formula	space group	system	theory	remark	calculated band gap [eV]	experiment
WZrCuO6	P42nm	-	PBE	-	0.8	-
RuTiSr2O6	I4/m	biaxial ε∥ = +1%, (100) plane	PBE	-	0.0	-
GaScY2N4	R-3m	-	PBE0	-	2.2	-
Sn3Sr2BaO6	C2	biaxial ε∥ = -2.4%, (001) plane	r2SCAN	-	0.4	-
In4TeSeS2	P3m1	-	GW (G₀W₀@PBE)	-	0.8	-
AlGaIn2O6	P-6m2	biaxial ε∥ = +2%, (11-20) plane	WC	-	1.6	-
TaTiBa2O6	P4/mmm	biaxial ε∥ = -2%, (110) plane	r2SCAN	-	0.0	-
GaAs (gallium arsenide)	F-43m	cell parameters taken from GaP	TPSS	-	1.3	unstrained GaAs (zincblende, F-43m): band gap = 1.43 eV
CrTi4NbN6	P-3m1	-	HSE06	-	0.0	-
BaCaHf2O6	I-42m	-	HSE06@PBE	-	5.9	-
Sb2AlP2As	P3m1	-	PW91	-	0.3	-
Au3CuSn4	P-3m1	biaxial ε∥ = +2%, (0001) plane	PBE+D3	-	0.0	-
AlGaInP3	P3m1	biaxial ε∥ = +0.75%, (11-20) plane	PBE+D3(BJ)	-	1.2	-
delafossite copper indium oxide	-	-	AM05	-	0.3	-
CdS (cadmium sulphide)	P63/mmc	-	LDA	-	0.3	CdS (hexagonal (greenockite)): band gap = 2.42 eV (direct)
ordered GeS0.25Te0.75	Pm	-	GW (G₀W₀@PBE)	-	0.4	-
FeB-type hafnium monosilicide	Pnma	-	PBE+SOC	-	0.0	-
ordered Cd0.5Hg0.5Se	P-4m2	pressurized to 3 GPa	B3LYP	-	1.1	-
ordered Ge0.25Si0.75O2	P3	biaxial ε∥ = -1.2%, (0001) plane	WC	-	4.8	-
Sn4S5Se3	Cm	-	HSE06@PBE	-	1.2	SnS1.25Se0.75 (alloy, P-3m1): optical gap = 1.71 eV (300 K, piezoreflectance)
PbSi5C5Sn	P3m1	-0.8% biaxial strain in the (0001) plane	rev-vdW-DF2	-	0.0	-
CuCo	P63/mmc	biaxial ε∥ = +0.5%, (0001) plane	AM05	-	0.0	-
Ga6Te3Se2S	-	free-standing 2D crystal, biaxially strained in plane by +1%	HSE06@PBE	-	2.1	-
NbPO5 (niobium oxyphosphate)	P4/nmm	-	HSE06@PBE	-	5.3	-
ZnHg2Pd	Pmm2	-	r2SCAN	-	0.0	-
ordered Al0.5Ga1.5O3	R3	biaxial ε∥ = +3%, (0001) plane	HSE06@PBE	-	4.0	Al0.5Ga1.5O3 (alloy, monoclinic beta, C2/m): band gap = 5.15 eV (film, XPS energy loss onset)
Ga6P5As	P3m1	biaxial ε∥ = +2%, (0001) plane	HSE06@PBE	-	1.4	-
CrTiN2	P4/mmm	biaxial ε∥ = -1.2%, (110) plane	PBEsol	-	0.0	-
ordered Ge0.1Si0.9	I-4	-	PBEsol	-	0.5	-
Hf2CaSnO6	Amm2	cell parameters taken from SnSrHf2O6	HSE06@PBE	-	4.4	-
Pb3Ba	Pm-3m	-	LDA	-	0.0	Pb3Ba (R-3m): band gap = 0 eV (a metal, no gap)
GaP (gallium phosphide)	F-43m	cell parameters taken from InP	PBEsol	doubtful: so small a gap may close between the k-points	0.0	GaP (phase not stated): band gap = 2.26 eV (indirect, p-type)